1. tetragonal LiAlCl4 (I-4): r2SCAN+rVV10 (remark: without LO-TO splitting) top optical phonon 483 cm⁻¹ [experimental value: LiAlCl4 (orthorhombic oP12, defect wurtz-stannite type, Pmn21): highest zone-centre phonon = 523 cm⁻¹ (powder, FT-Raman)]
2. monoclinic Bi5CuS8 (C2/m): r2SCAN+rVV10 energy of formation -0.41 eV per atom
3. K2BrCl5 (C2/m): HSE06, on the structure from r2SCAN+rVV10, of the electrons alone, at long wavelengths birefringence in HSE06 0.739, refractive index in HSE06 1.789
4. hexagonal LaMgZn (P-62m): DFT (PBEsol) net moment 0.00 μB per atom
5. K4BeP2 (R-3m): r2SCAN meta-GGA net moment 0.00 μB per atom
6. HfTiH3 (Cmmm): r2SCAN meta-GGA density 8.22 g/cm³, energy above competing phases 13 meV/atom, cohesive energy 4.10 eV/atom, states at Fermi level 0.20 per eV per atom
7. orthorhombic PbI2 (Pnma): r2SCAN meta-GGA electronic permittivity 6.86 [experimental value: PbI2 (P-3m1): electronic permittivity = 6.1 (in the basal plane, infrared reflectivity)]
8. orthorhombic ScHf2S4 (Amm2): r2SCAN meta-GGA energy of formation -1.82 eV per atom
9. rhombohedral Na3Pt7B2 (R-3m): r2SCAN meta-GGA phonon-limited resistivity at 300 K along the best direction in r2SCAN 16.78 μΩ cm, ratio of the highest to the lowest resistivity by direction in r2SCAN 1.39, phonon-limited resistivity at 77 K by Ziman's formula in r2SCAN 3.96 μΩ cm, rise of the phonon-limited resistivity with temperature at 300 K in r2SCAN 0.36 % per K, Drude lifetime of the electrons at 300 K in r2SCAN 10.1 fs, plasma energy in r2SCAN 4.86 eV
10. tetragonal MgCrHf2N4 (I-4m2): PBEsol, at 300 K with vibrations volume at 300 K with vibrations by PBEsol 10.61 Å³ per atom
11. monoclinic ReAlSi (C2/m): r2SCAN meta-GGA density 9.94 g/cm³, energy above competing phases 57 meV/atom, cohesive energy 5.68 eV/atom, states at Fermi level 0.01 per eV per atom
12. monoclinic LiLa2N6 (C2/m): r2SCAN meta-GGA net moment 0.00 μB per atom
13. trigonal Li2ZrBr6 (P-31m): rev-vdW-DF2 density 4.05 g/cm³, energy above competing phases -20 meV/atom
14. CuAu-type ZrHg: PBEsol with the coupling to phonons Sommerfeld coefficient γ 6.67 mJ/(mol K²)
15. trigonal PbGe5Te6 (P3m1): r2SCAN+rVV10 calculated least direct gap 0.87 eV
16. KClO3 (R3m), gap: G0W0: the Bethe-Salpeter equation (on r2SCAN's bands) binding energy of the lowest singlet exciton by the Bethe-Salpeter equation 2.947 eV, height of the first bright exciton above the lowest singlet 0.000 meV, total oscillator strength of the first bright exciton 0.39 per nm³, height of the lowest singlet exciton above the lowest triplet 1099.6 meV
17. monoclinic AgTmGe2S4 (Cm): r2SCAN+rVV10 (remark: 4f moments left out) net moment 0.00 μB per atom
18. Ti2InN MAX phase: r2SCAN+rVV10, from the Fermi surface mean plasma frequency 3.32 eV
19. tetragonal ScZrHg (I4mm): DFT (PBEsol) resistivity at 300 K of a square wire 8 nm wide 48.0 μΩ cm
20. trigonal BaCu2 (P-3m1): r2SCAN meta-GGA density 5.44 g/cm³, cohesive energy 3.19 eV/atom, states at Fermi level 0.569 per eV per atom
21. tetragonal PaRuPd2 (P4/mmm): DFT (PBEsol) volume 16.5 Å³ per atom
22. orthorhombic BaSbO2Cl (Cmcm): DD-r2SCANH with spin-orbit coupling calculated band gap 5.05 eV
23. B32 LiZn: r2SCAN meta-GGA phonon-limited resistivity at 300 K along the best direction in r2SCAN 7.46 μΩ cm, ratio of the highest to the lowest resistivity by direction in r2SCAN 1, phonon-limited resistivity at 77 K by Ziman's formula 1.10 μΩ cm, rise of the phonon-limited resistivity with temperature at 300 K in r2SCAN 0.38 % per K, Drude lifetime of the electrons at 300 K in r2SCAN 10.1 fs, plasma energy in r2SCAN 8.08 eV
24. BaOI (R-3m): r2SCAN meta-GGA density 5.16 g/cm³, energy above competing phases 128 meV/atom, cohesive energy 4.17 eV/atom